Computed values

Crystal  Space group  Case  Method  Remark  Result  experimental value
Be2Hg5Te7  R-3m  -  BEEF-vdW  doubtful  density of states within about 0.4 eV of the Fermi energy 0.495 states/eV per atom  -
As4BIn4Sb  R3m  -  PBEsol  -  density of states within about 0.2 eV of the Fermi energy 0.071 states/eV per atom  -
ClFYb  P4/nmm  -  r2SCAN  doubtful: two programs disagree under PBEsol  me* 0.49 m_e  -
Sn6SSe3Te2  P3m1  on the lattice of Ge6SSe3Te2  r2SCAN  -  avg. NN distance rNN 2.883 Å; mean first-shell distance at the Sn site 2.894 Å  -
Rb2SrCdSb2  P-4m2  -  HSE06  -  calculated direct band gap 1.149 eV; hole conductivity effective mass (directional harmonic mean) 0.708 m_e  -
Mo2Si  I4/mcm  -  r2SCAN  -  density of states within about 0.2 eV of the Fermi energy 0.700 states/eV per atom  -
Ca2Ga2O5  Ima2  -  PET-OMAD-S (machine-learned potential)  -  V/N 12 Å³/atom  -
Ba2OTe  P4/nmm  -  PBEsol  -  V/N 31 Å³/atom  volume 31.49 Å³/atom (200 K, diffraction)